Simulation summary

DFT-LDA run on TiTaGe2 (Amm2, no. 38) finished: volume per atom = 16 Å³ per atom
DFT (PBE) run on HfZr3N4 (Cmmm, no. 65) finished: volume per atom = 12 Å³ per atom
DFT (PBE) run on NbW4 (R-3m, no. 166) finished: volume per atom = 16 Å³ per atom
Vashishta (force field) run on low cristobalite (SiO2) finished: volume per atom = 14 Å³ per atom; vs measured: volume 14.36 Å³/atom (301 K, diffraction)
MACE-MPA-0 (machine-learned potential) run on BaPbHf2O6 (Amm2, no. 38) finished: volume per atom = 15 Å³ per atom
DFT (PBEsol) run on In2NAs (P3m1, no. 156) finished: volume per atom = 21 Å³ per atom
EAM (force field) run on δ-Pd2Al3 (P-3m1, no. 164) finished: volume per atom = 18 Å³ per atom
PET-OMat-S (machine-learned potential) run on Ta5W3 (Im-3m, no. 229) finished: volume per atom = 17 Å³ per atom